Computed values

copper hydride (CuH) (P63mc) / LDA / calculated smallest direct gap: 1.420 eV
tungsten molybdenum silicide (W2MoSi6) (C222), (001) in-plane biaxial strain of +1.5% / HSEsol / calculated smallest direct gap: 0.848 eV
Ga3As2Sb (I-4m2) / PBE0 / calculated smallest direct gap: 1.480 eV
cubic perovskite ZnRbF3, (110) in-plane biaxial strain of -1% / HSE06@PBE / calculated smallest direct gap: 7.574 eV
zinkosite (ZnSO4) / PBEsol (remark: doubtful: the cell may not be fully relaxed) / calculated smallest direct gap: 4.069 eV
ordered Ba0.5Sr0.5TiO3 (I4mm), (001) in-plane biaxial strain of +1.2% / GLLB-SC / calculated smallest direct gap: 3.788 eV; vs observed: Ba0.5Sr0.5TiO3 (alloy, Pm-3m): smallest direct gap = 3.96 eV (film, optical transmittance)
GeSb2Te4, two-dimensional crystal / HSE06 / calculated smallest direct gap: 0.722 eV
GeSi2O6 (C222), at 6 gigapascals / PBEsol / calculated smallest direct gap: 4.640 eV